Computed values

crystal	space group	case	method	result	expt.
V3CN2	Ima2, orthorhombic	-	r2SCAN	crystal density 5.690 g cm⁻³; nearest-neighbor distance averaged over all atoms 1.928 Å; lattice parameter a 5.388 Å; cell parameter along the b axis 8.481 Å; length of lattice vector c 4.927 Å; mean distance between the V site and its first-shell neighbors 2.007 Å	-
SrRu2GeAs	I4mm	-	r2SCAN	density of states N(E) averaged over approximately EF ± 0.2 eV 0.479 states/eV per atom; unscreened plasma energy averaged over polarisation directions 3.775 eV; Drude ħω_p (ab-plane component) 3.432 eV; bare c-axis plasma frequency ωp,c 4.380 eV; ρ0λ averaged over transport directions 17.11 10⁻¹⁶ Ω m²; (ρλ)_ab 20.51 10⁻¹⁶ Ω m²	-
AgCd2InS4	I-42m, tetragonal	-	PBEsol	bulk modulus K 62 GPa	-
Hf2SnS3Se3	P3m1	+3% biaxial strain in the (0001) plane	vdW-DF-C09	volume per atom 24 Å³ per atom	-
Co4PdPt3	I4/mmm, tetragonal	-	r2SCAN+rVV10	density of states N(E) averaged over approximately EF ± 0.2 eV 0.768 states/eV per atom; DOS spin polarization near EF -64.27 %; maximum site-projected spin moment 2.173 Bohr magnetons	-
chalcopyrite Ga0.5Al0.5N	-	-	r2SCAN	volume per atom 11 Å³ per atom	-
ottemannite Sn2S3	Pnma	-0.5% biaxial strain in the (001) plane	r2SCAN+rVV10	lattice parameter a 8.927 Å; cell parameter along the b axis 3.741 Å; length of lattice vector c 14.16 Å; crystal density 4.687 g cm⁻³; nearest-neighbor distance averaged over all atoms 2.558 Å; distance from tin to the closest atom in its first coordination shell 2.511 Å	Sn2S3 (Pnma): a = 8.864, b = 3.747, c = 14.02 Å (diffraction, on the paper's own axes); unstrained Sn2S3 (ottemannite, Pnma): density = 4.87 g/cm³ (synthetic)
ordered Hg0.2Zn0.8Se0.2Te0.8	Cm, monoclinic	-	Stillinger-Weber (force field)	frequency of the lowest Γ-point optical mode (negative values denote imaginary frequencies) 41.59 cm^-1	-